Within AM05, the neutral N self-interstitial in rock-salt scandium nitride in No. 225 (simulation box of 32 atoms) (remark: doubtful) is found to have a density of states within about 0.4 eV of the Fermi level of 0.141 states/eV per atom. Within PBE, Pt4Ni2GeSi5 in No. 6 is found to have a density of states within about 0.4 eV of the Fermi level of 0.255 states/eV per atom and an energy of mixing from Ni6GeSi5 and Pt6GeSi5 in the Pm structure of 27.20 meV/atom. Within r2SCAN, ReMo2TiS8 in No. 25 is found to have a density of states within about 0.4 eV of the Fermi level of 0.398 states/eV per atom. RuTi2Sr3O9 in No. 164 was studied in PBEsol, where its density of states within about 0.4 eV of the Fermi level equals 0.211 states/eV per atom, its spin polarisation near the Fermi level equals -44.06 %, its shear modulus (Hill average) equals 106.7 GPa, its Young's modulus (Hill average) equals 269.5 GPa, its elastic constant C11 equals 327.3 GPa and its elastic constant C12 equals 116.1 GPa. MgGePb2N4 in No. 82 was studied in PBE+D3, where its density of states within about 0.4 eV of the Fermi level equals 0.211 states/eV per atom. A neutral N vacancy (next to 2 Hf and 4 Ti) in HfTiN2 in Pmmn (32-atom cell) was studied in PBE, where its density of states within about 0.4 eV of the Fermi level equals 0.380 states/eV per atom. orthorhombic molybdenum digermanide was studied in PBE, where its density of states within about 0.4 eV of the Fermi level equals 0.153 states/eV per atom. Within WC, an In substitutional on Hf in a sheet of TiHfS2Se2 (x_In = 25%) is found to have a density of states within about 0.4 eV of the Fermi level of 0.172 states/eV per atom. IrMo3O8 in No. 10 was studied in r2SCAN (remark: doubtful: two programs disagree under PBEsol), where its density of states within about 0.4 eV of the Fermi level equals 0.258 states/eV per atom, its spin polarisation near the Fermi level equals 93.10 % and its largest spin moment on one atom equals 1.825 μB. C substituting for N (next to 3 Al and 1 Ga) in Ga4AlN3P2 in Cm (1 in 9) was studied in PBEsol, where its density of states within about 0.4 eV of the Fermi level equals 0.069 states/eV per atom. A neutral S-on-Sb antisite in NiSbS in P213 (24-atom cell) was studied in r2SCAN, where its density of states within about 0.4 eV of the Fermi level equals 0.492 states/eV per atom. B20 MnSi in P213 was studied in r2SCAN, where its density of states within about 0.4 eV of the Fermi level equals 0.466 states/eV per atom, its spin polarisation near the Fermi level equals -4.95 % and its largest spin moment on one atom equals 2.063 μB. Measurements on MnSi (P213) find an ordered moment of 0.4 μB (B20, for Mn, approximate, low-temperature helical phase). Ag3Pd in Pm-3m was studied in WC, where its density of states within about 0.4 eV of the Fermi level equals 0.294 states/eV per atom. TiPdSi2 in Pmn21 was studied in PBE, where its density of states within about 0.4 eV of the Fermi level equals 0.449 states/eV per atom. A neutral Ni antisite on the Co site in Ni3Co in No. 65 (simulation box of 32 atoms) was studied in r2SCAN, where its density of states within about 0.4 eV of the Fermi level equals 1.038 states/eV per atom, its spin polarisation near the Fermi level equals -73.72 %, its net spin moment of the cell equals 30.84 μB and its largest spin moment on one atom equals 1.949 μB. Within PBE, WC-type tantalum nitride is found to have a density of states within about 0.4 eV of the Fermi level of 0.053 states/eV per atom. hexagonal close-packed rhenium was studied in r2SCAN, where its density of states within about 0.4 eV of the Fermi level equals 0.790 states/eV per atom. A C substitutional on B (site 2 of 3) in molybdenum diboride in No. 194 (x_C = 12.5%) was studied in r²SCAN+rVV10, where its density of states within about 0.4 eV of the Fermi level equals 0.401 states/eV per atom. Within PBEsol, β-dichromium nitride is found to have a density of states within about 0.4 eV of the Fermi level of 1.038 states/eV per atom. Within LDA, Ni2AlSb in Pmn21 is found to have a density of states within about 0.4 eV of the Fermi level of 0.346 states/eV per atom. WMoN2 in P3m1 was studied in PBEsol, where its density of states within about 0.4 eV of the Fermi level equals 0.398 states/eV per atom. Within optB88-vdW, Nb6Si2CN3 in No. 38 is found to have a density of states within about 0.4 eV of the Fermi level of 0.496 states/eV per atom. Within r2SCAN, a neutral N interstitial in epsilon-Ti2N in P42/mnm (24-atom cell) is found to have a density of states within about 0.4 eV of the Fermi level of 0.436 states/eV per atom. HfZrTi2N4 in I4/mmm was studied in WC, where its density of states within about 0.4 eV of the Fermi level equals 0.408 states/eV per atom. A Zr substitutional on Ta in TaSiAs in No. 129 (x_Zr = 25%) was studied in r2SCAN, where its density of states within about 0.4 eV of the Fermi level equals 0.234 states/eV per atom. Within PBEsol, V4GaS8 in F-43m is found to have a density of states within about 0.4 eV of the Fermi level of 0.537 states/eV per atom, a spin polarisation near the Fermi level of 4.64 % and a largest spin moment on one atom of 1.022 μB. In the lab, V4GaS8 (rhombohedral lacunar spinel, R3m) shows an ordered moment of 0.22 μB (for V, 1.5 K, powder neutron diffraction). Within r2SCAN, As substituting for Cd in Pt3Cd in Pm-3m (1 in 8) is found to have a density of states within about 0.4 eV of the Fermi level of 0.746 states/eV per atom. Sn2S2SeTe in No. 8 was studied in rVV10, where its density of states within about 0.4 eV of the Fermi level equals 0.272 states/eV per atom. Se substituting for Sb (site 2 of 6) in Ga7AsSb6 in R3m (16.7% Se) was studied in LDA, where its density of states within about 0.4 eV of the Fermi level equals 0.151 states/eV per atom. A neutral Al vacancy defect (10-fold site) in Al3Ca2As3 in No. 99 (simulation box of 32 atoms) was studied in PBE, where its density of states within about 0.4 eV of the Fermi level equals 0.294 states/eV per atom. A Li substitutional on Ni in NiPtV in No. 44 (x_Li = 20%) was studied in LDA, where its density of states within about 0.4 eV of the Fermi level equals 0.834 states/eV per atom. A neutral Mo antisite on the Se site (site 2 of 4) in Mo3TaS4Se4 in No. 156 (simulation box of 36 atoms) was studied in rev-vdW-DF2, where its density of states within about 0.4 eV of the Fermi level equals 0.319 states/eV per atom.